PET-OMat-S (machine-learned potential) run on Ga3Co2Ti3 in P-62m finished: Voigt–Reuss–Hill shear modulus = 72.29 GPa, Young's modulus (Voigt–Reuss–Hill average) = 182.9 GPa, C11 = 225.5 GPa, C12 = 91.00 GPa, C13 = 90.89 GPa, C33 = 179.8 GPa
r2SCAN run on Ag3TeO3F3 in R3, on the lattice of Ag3SeO3F3 finished: mean nearest-neighbour distance = 2.043 Å, average Te-site bond length (3 nearest neighbors) = 1.841 Å
PET-MAD-S 1.6 (machine-learned potential) run on Ag2LiPSe4 in I-4 finished: Voigt–Reuss–Hill shear modulus = 12.81 GPa, Young's modulus (Voigt–Reuss–Hill average) = 34.83 GPa, C11 = 55.98 GPa, C12 = 38.46 GPa, C13 = 34.46 GPa, C33 = 47.46 GPa
PBEsol run on IrLa4SeS2 in P2/m finished: unit-cell edge length a = 7.227 Å, b = 4.128 Å, lattice parameter c = 7.313 Å, ρ = 7.183 g/cm^3, mean nearest-neighbour distance = 2.918 Å, lattice angle β of the conventional cell = 109.2 deg
PBEsol run on GaCuF4 in P-43m, at a pressure of 4 GPa finished: density of states N(E) averaged over approximately E_F ± 0.2 eV = 1.287 states/eV per atom
PBEsol+D3 run on MgGaInO4 in R3m finished: cell volume per atom = 12 Å³/atom
r2SCAN run on barium zinc tungstate in Fm-3m finished: cell volume per atom = 13 Å³/atom; vs experimental value: volume 13.37 Å³/atom (diffraction)
TM run on cubic MoBaO3 finished: calculated electronic band gap = 0.0 eV